First-principles data

At the r2SCAN meta-GGA level, CoZn3 (P63/mmc) shows a G of 56 GPa and a tensile modulus of 144 GPa.

At the r2SCAN meta-GGA level, tetragonal TiH2 shows a G of 24 GPa and a tensile modulus of 68 GPa.

At the G₀W₀@r²SCAN (with r²SCAN's spin-orbit coupling added) level, In2Zn5Te8 (P2) shows a calculated minimum direct band gap (G0W0+SOC) of 1.75 eV and a calculated Eg,dir − Eg (G0W0+SOC) of 0.00 eV.

According to r2SCAN meta-GGA, the (20-21) surface of Al3BC3 (P63/mmc) (remark: may be polar) has a surface energy per unit area of 1.96 J m-2.

At the r2SCAN meta-GGA level, a (10-1)-oriented surface of Nb2ZrC2 (C2/c) shows a surface energy per unit area of 1.94 J m-2.

At the r2SCAN meta-GGA level, a (10-1)-oriented surface of low-temperature Al11Mn4 shows an electron work function of 4.25 eV.

At the r2SCAN meta-GGA level, Au7K2Cs (Amm2) shows a ρ_calc of 9.67 g/cc, an energy above the convex hull of competing phases of 4 meV atom⁻¹, an E_coh per atom of 2.95 eV per atom and a DOS at EF of 0.23 per eV per atom.

According to r2SCAN meta-GGA, a (100)-oriented surface of A15 V3Ge has an electron work function of 3.83 eV.

According to AFQMC on cohesion (with the RPA's size correction), BeMgSi2As4 (I-4) has an AFQMC cohesive energy of 3.61 eV per atom and a relative correlation contribution to the cohesive energy of 45 %.

At the diffusion Monte Carlo on cohesion (with LDA's fixed nodes) level, SrH2Cl4 (Fddd) shows an E_coh (DMC) of 3.14 eV per atom.

At the r²SCAN+rVV10 level, a (001)-oriented surface of Sc4BiTe3 (I4/mmm) shows a surface energy per unit area of 0.52 J m-2.

Experiment gives VErO4 (I41/amd) a bulk modulus of 134 GPa (single crystal, single-crystal XRD in helium). At the r2SCAN meta-GGA level, zircon VErO4 shows an incompressibility of 150 GPa.

According to r²SCAN+rVV10, a (112)-oriented surface of Cs2N3Cl (P4/mbm) has an E_vac − E_VBM of 4.59 eV.

According to r²SCAN+rVV10, BeK2S2 (Ibam) has an atomic volume of 23.1 Å³/atom.

According to r2SCAN meta-GGA, CuZn2GaS4 (I-42m) has a ρ_calc of 4.27 g/cc and an energy above the convex hull of competing phases of 3 meV atom⁻¹.

According to derived from diffusion Monte Carlo on cohesion (with LDA's fixed nodes) and from the RPA on formation and cohesion (on r²SCAN's orbitals), SrHI (P4/nmm) has a RPA underestimate of E_coh of 0.12 eV per atom.

At the r2SCAN meta-GGA level, NaAgCdSe2 (P3m1) shows a formation energy from the elements of -0.74 eV per atom.

At the r2SCAN meta-GGA level, GaHoO3 (Pnma) (remark: 4f moments left out) shows a net spin moment of 0.00 μ_B/atom.

According to r2SCAN meta-GGA, a (301)-oriented surface of orthorhombic MgLiN (remark: may be polar) has a surface energy per unit area of 1.21 J m-2.

According to HSE06 hybrid DFT, ZnHg2S3 (Cmc21) has a calculated Eg of 1.29 eV.

At the evGW0 from r²SCAN level, CdAsP (C2) shows an Eg^dir (evGW₀) of 1.88 eV.

According to r²SCAN+rVV10, ordered Mg0.75Zn0.25S (P-43m) has an incompressibility of 65 GPa.

According to HSEsol, BiSbTe (P3m1) has a net spin moment of 0.00 μ_B/atom.

At the r2SCAN meta-GGA level, full-Heusler SnMnRu2 shows a net spin moment of 0.00 μ_B/atom.